Simulation summary

Ti₂Ta [No. 191]
functional: DFT-HSE06
computed E_gap: 0.00 eV

IrRh8 [I4/mmm], (001) surface, 7.6 Å film
functional: DFT-r2SCAN
computed E_gap: 0.00 eV

(100)-oriented InAlBP₃ surface [No. 31], 11.1 Å thin film
functional: HISS
computed E_gap: 1.97 eV

FrYS₂ [No. 166]
functional: HISS
computed E_gap: 3.42 eV

ramsdellite TiO2 [Pnma], (100) surface, 18.8 Å film
functional: HSE03
computed E_gap: 3.93 eV
experimental value: bulk TiO2 (anatase, I41/amd): band gap = 3.14 eV (powder, single-beam photoacoustic spectroscopy)

ScZr₂Au₆ [No. 12]
functional: HSE12s
computed E_gap: 0.00 eV

AlIn₃S₄ [No. 6]
functional: r2SCAN50
computed E_gap: 4.24 eV

PdAu₄Ag₃, film, in (100) orientation,, ~10 Å thick ({110} of the parent tetragonal lattice)
functional: DFT-PBEsol
computed E_gap: 0.00 eV

(112̄0)-oriented CdGaSbTe surface [No. 160], 4.4 Å thin film
functional: DFT-HSE06
computed E_gap: 2.25 eV

(101̄0)-oriented Pb₂SnS₂Se surface [No. 164], 10.9 Å thin film
functional: DFT-HSE06
computed E_gap: 1.14 eV

(111)-oriented TiRh₃ surface [No. 221], 13.2 Å thin film
functional: DFT-HSE06
computed E_gap: 0.00 eV
experimental value: bulk TiRh3 (Pm-3m): band gap = 0 eV (a metal, no gap)

InAu [No. 221]
functional: WC
computed E_gap: 0.00 eV
experimental value: InAu (phase not stated): band gap = 0 eV (a metal, no gap)

(100)-oriented FeCo₅Zn₂ surface [No. 139], 9.8 Å thin film
functional: MS1
computed E_gap: 0.00 eV

BaSrCa2Sn2 [Pmn21]
functional: DFT-PBEsol
computed E_gap: 0.24 eV

(100)-oriented Ga₅P₃As₂ surface [No. 5], 17.5 Å thin film
functional: HSE06@PBE
computed E_gap: 1.67 eV
experimental value: bulk GaAs0.4P0.6 (alloy, F-43m): band gap = 2.1 eV (300 K)

Zr₃Co₂PtAl₃ [No. 189]
functional: HSE03
computed E_gap: 0.00 eV

Mn₂Fe₃Co₂, film, in (110) orientation,, thickness ≈ 11 Å, indices referred to the ordered cell, Pd substituted for the outermost Co
functional: WC
computed E_gap: 0.00 eV

Ag3AsS4 [I-42m], (100) surface, 14.1 Å film
functional: DFT-HSE06
computed E_gap: 1.94 eV

Sr2CaMg3, (110) film, about 9 Å thick (on the ordered crystal's own axes), with Ba for the outermost Ca
functional: EV93
computed E_gap: 0.00 eV

TaW₂ [No. 12]
functional: vdW-DF-cx
computed E_gap: 0.00 eV

(112̄0)-oriented Ti₂GaC surface [No. 160], 6.1 Å thin film
functional: DFT-HSE06
computed E_gap: 0.00 eV

BaSrMn₂F₁₂ [No. 166]
functional: DFT-r2SCAN
computed E_gap: 3.39 eV

(100)-oriented DyNi₂P₂ surface [No. 139], 3.8 Å thin film
functional: PBEsol+DMFT
remark: 4f levels left out
computed E_gap: 0.00 eV

CaCl2, (101) film, about 14 Å thick, with Br for the outermost Cl
functional: DFT-HSE06
computed E_gap: 5.69 eV